cubic Sr2TiPbO6 (space group Fm-3m), cell parameters taken from Ba2TiPbO6 | GGA-PBEsol | lowest zone-centre optic mode frequency (negative when imaginary): -162.6 cm-1 | average high-frequency dielectric constant: 5.825 | long-wavelength index of refraction (isotropic average): 2.413 | double refraction (ne − no): 0.000
trigonal CsPbO6I (space group P312) | SevenNet-0 (machine-learned potential) | K0: 29 GPa
orthorhombic Sc2TiS4 (space group Cmmm) | GGA-PBEsol | mass per unit volume: 3.429 g/cc | average nearest-neighbour interatomic distance: 2.493 Å | a-axis lattice constant: 7.314 Å | unit-cell parameter b: 10.00 Å | unit cell dimension c: 3.522 Å | Ti-site bond length averaged over the 6 nearest neighbours: 2.487 Å
cubic MgHfPd2 (space group Fm-3m), +1% isotropic strain within the (111) plane | GGA-PBEsol | volume: 16.9 Å³/atom
tetragonal SrMn2Bi2 (space group I4/mmm), under an applied pressure of 0.5 GPa | SOGGA | mean density of states in a window of roughly ±0.2 eV centred on EF: 0.205 states/eV per atom | highest spin magnetic moment among all atomic sites: 3.619 μ_B
trigonal InGa5Sb6 (space group P3m1) | r²SCAN | E_form: -0.21 eV atom⁻¹
molybdite (MoO3) | r2SCAN+rVV10 (remark: without LO-TO splitting) | highest Γ-point phonon frequency: 1059 cm-1; vs measured: highest zone-centre phonon 996 cm⁻¹ (orthorhombic alpha, 300 K, micro-Raman)
monoclinic Cs2Ti2O5 (space group C2/m) | r²SCAN | static relative permittivity: 11.2